First-principles data

compound & symmetry & system & method & remark & result & lab value \\
\hline
tetragonal Zr2CoAs4 & No. 115 & - & GGA-PBEsol & - & formation energy -0.80 eV/atom & - \\
Hg2SnGeAs4 & I-42m & - & PET-MAD-S 1.6 (machine-learned potential) & - & shear modulus (Hill average) 24.73 GPa; Young's modulus (Hill average) 65.23 GPa; elastic constant C11 79.79 GPa; elastic constant C12 49.67 GPa; elastic constant C13 49.49 GPa; elastic constant C33 82.61 GPa & - \\
BaGa4Al3 & P4/mmm & - & PET-OMat-S (machine-learned potential) & - & elastic constant C44 31.94 GPa; Poisson's ratio (Hill average) 0.293; longitudinal speed of sound in a polycrystal 4.251 km/s; transverse speed of sound in a polycrystal 2.298 km/s; elastic Debye temperature 271.9 K & - \\
α-tungsten trioxide & No. 129 & +4.5% shear, axes [001] and [110] & GGA-PBEsol & - & lowest optical phonon at the zone centre (negative if imaginary) -173.2 cm⁻¹ & - \\
orthorhombic TaIr & No. 63 & - & GGA-PBEsol & - & bulk modulus 282 GPa & - \\
cubic HfRuIrAl & No. 216 & uniaxially strained by +2% along [111] & DFT-LDA & - & volume 14.9 Å³/atom & - \\
zinc-blende MgSe & F-43m & -0.8% biaxial strain in the (001) plane & vdW-DF-C09 & - & calculated band gap 2.75 eV & unstrained MgSe (zincblende, F-43m): band gap 4.0 eV \\
tetragonal In2BP3 & No. 119 & (001) plane strained biaxially by -3.6% & GGA-PBEsol & - & volume 19.2 Å³/atom & - \\
orthorhombic Lu2Sc2S4Br3Cl & No. 42 & - & r2SCAN+D3(BJ) & - & mean distance from Cl to its 2 nearest neighbours 2.517 Å & - \\
WMo5 & C2/m & - & r2SCAN meta-GGA & doubtful: the average over energy may be far from the value at the Fermi level itself, and can even change the other way & density of states within about 0.2 eV of the Fermi level 0.535 states/eV per atom & - \\
monoclinic CaCdV2O7 & No. 5 & - & r2SCAN meta-GGA & - & formation energy -2.61 eV/atom & - \\
bcc vanadium & - & initial structure: BCC & N12-SX & - & volume 13.2 Å³/atom & volume 13.94 Å³/atom (diffraction) \\